Calculated properties

Sc₃In₂Al₂N₇ (R-3m), +2% equibiaxial strain in (0001); r2SCAN+rVV10; calculated band gap: 1.1 eV
dicalcium cuprate (Immm), uniaxial [001] strain of +1.5%, laterally clamped; PET-MAD-S 1.6 (machine-learned potential); energy relative to the unstrained cell: 2.191 meV/atom; uniaxial stress, positive in tension: 3.671 GPa
ordered CdS₀.₇₅Te₀.₂₅ (P-4m2); PBEsol+D3; electron effective mass: 0.10 electron masses
Ba2RuSnO6 (P4/mmm); DFT-HSE06 (remark: doubtful); bulk modulus: 173 GPa
CsRb₂BiF₆ (R3), (0001) in-plane biaxial strain of +1%, no out-of-plane cell relaxation; PET-MAD-S 1.6 (machine-learned potential); energy relative to the unstrained cell: 1.064 meV/atom; mean in-plane stress, positive in tension: 0.720 GPa
SO2Cl2 (Fdd2), at 4 GPa; PET-OMat-S+D3(BJ) (machine-learned potential); volume: 18 Å³ per atom
MgCd₃ZnTe₅ (R3m); SOGGA; volume: 32 Å³ per atom
CuAgCoBr₄ (I-4); PBEsol+U+SOC; magnetic moment: 0.4 μB per atom
SrCaAu₂Zn (Imm2), ε_[001] = +1%, uniaxial; DFT-HSE06; density of states within about 0.2 eV of the Fermi level: 0.369 states/eV per atom; energy relative to the unstrained cell: 0.461 meV/atom; uniaxial stress, positive in tension: 0.643 GPa
Pb2Sn2SeS2Te (Cm); HISS; volume: 29 Å³ per atom
3R-molybdenum(IV) selenide (R3m); PBEsol on HSE06 bands + spin-orbit coupling; electron mobility at 300 K (mean over directions): 153.7 cm²/(V s); electron mobility at 300 K (in the basal plane): 140.9 cm²/(V s); electron mobility at 300 K (along c): 179.3 cm²/(V s); electron mobility at 300 K (along the stress): 140.9 cm²/(V s); electron mobility at 300 K (across the stress, on average): 160.1 cm²/(V s); hole mobility at 300 K (mean over directions): 189.8 cm²/(V s); vs measured: MoSe2 (P63/mmc): electron mobility = 15 cm²/(V s) (298 K, n-type), electron mobility = 175 cm²/(V s) (single crystal, in the basal plane, 295 K, Hall mobility, Hall effect)
ordered Zn₀.₇₅Hg₀.₂₅Se (Amm2); Stillinger-Weber (force field); highest zone-centre vibration of the computed cell: 365.6 cm⁻¹; energy of mixing from HgSe and ZnSe in the P42/mnm structure: 8.568 meV/atom
Ni₂CuIn₃ (Cmmm); DFT (LDA); density of states within about 0.2 eV of the Fermi level: 0.455 states/eV per atom
YPdAs (F-43m); PET-OMAD-S+D3(BJ) (machine-learned potential); shear modulus (Hill average): 46.80 GPa; Young's modulus (Hill average): 124.2 GPa; elastic constant C11: 169.4 GPa; elastic constant C12: 95.35 GPa; elastic constant C44: 54.72 GPa; Poisson's ratio (Hill average): 0.328
K₂CaMgP₂ (P-4m2); DFT-PBEsol; elastic constant C33: 47.85 GPa; elastic constant C44: 11.31 GPa; Poisson's ratio (Hill average): 0.261; longitudinal speed of sound in a polycrystal: 5.018 km/s; transverse speed of sound in a polycrystal: 2.855 km/s; elastic Debye temperature: 313.9 K
B₂AsN (P-4m2), at 2 gigapascals; DFT-PBEsol; volume: 9 Å³ per atom
Mg₅Ag₃ (Cmmm); HISS; calculated band gap: 0.0 eV
Zn₄Sb₂IBr (I-4); DFT-PBEsol; elastic Debye temperature: 176.3 K
Ti₃Ge (I4/mmm); PET-OMat-S (machine-learned potential); lowest optical phonon at the zone centre (negative if imaginary): 152.9 cm⁻¹
Mo3Rh (Pm-3n); SevenNet-0 (machine-learned potential); formation energy: -0.2 eV per atom
Na₂AlGaS₄ (I-42m), in the unit cell of Na₂AlGaSe₄; DFT-r2SCAN; lowest optical phonon at the zone centre (negative if imaginary): -57.63 cm⁻¹; mean electronic relative permittivity: 4.195; long-wavelength refractive index (mean over directions): 2.048; birefringence (extraordinary less ordinary index): 0.219
Ti₃Mo₂Zn (P4/mmm); PET-OMat-S (machine-learned potential); formation energy: -0.1 eV per atom
YZn₂Ga₂ (I4/mmm); DFT-PBEsol; phonon-limited resistivity at 300 K: 14 μΩ cm
SnTaNbS4O2 (Cm); DFT-r2SCAN; volume: 20 Å³ per atom